Computed values

In experiments on CuCNS (rhombohedral beta-CuCNS, R3m), the smallest direct gap is 3.84 eV (film, UV-vis absorption). Within r²SCAN+D3(BJ)-ATM, CuCNS in P6₃mc (+1% equibiaxial strain in (10-10)) is found to have a calculated minimum vertical band gap of 2.670 eV.
Within MACE-MPA-0 (machine-learned potential), Pd₂CuSn in I4/mmm (-1.5% equibiaxial strain in (010)) is found to have a cell volume per atom of 15 A^3/atom.
Within HSEsol, CoSnCl₆ in R-3 is found to have a calculated band gap of 3.4 eV.
Within MACE-MPA-0 (machine-learned potential), InAl₃N₃As in R3m (+1.5% equibiaxial strain in (0001)) is found to have a lowest Γ-point phonon frequency excluding acoustic modes (imaginary reported as negative) of 72.37 cm^-1.
MgSn₄SeTe₄ in I4mm was studied in DFT-HSE06, where its calculated minimum vertical band gap equals 0.217 eV.
ScIrGa₅ in P4/mmm was studied in PET-OMat-S (machine-learned potential), where its VRH shear modulus G equals 40.48 GPa, its Young's modulus E in the Hill approximation equals 106.1 GPa, its elastic stiffness c11 equals 155.2 GPa, its elastic stiffness c12 equals 48.16 GPa, its elastic stiffness c13 equals 70.00 GPa and its elastic stiffness c33 equals 152.4 GPa.
Within PET-OMat-S (machine-learned potential), ScZrRuFe in F-43m is found to have a longitudinal wave velocity of the polycrystalline aggregate of 5.454 km s⁻¹, a transverse wave speed cT in a polycrystalline solid of 2.851 km s⁻¹ and a θD^el of 374.8 K.
Within DFT (LDA), BaAu₂Ni in R-3m is found to have a mean density of states in a window of roughly ±0.2 eV centred on EF of 0.670 states/eV per atom and a mean Fermi speed of 4.084 10⁵ m/s.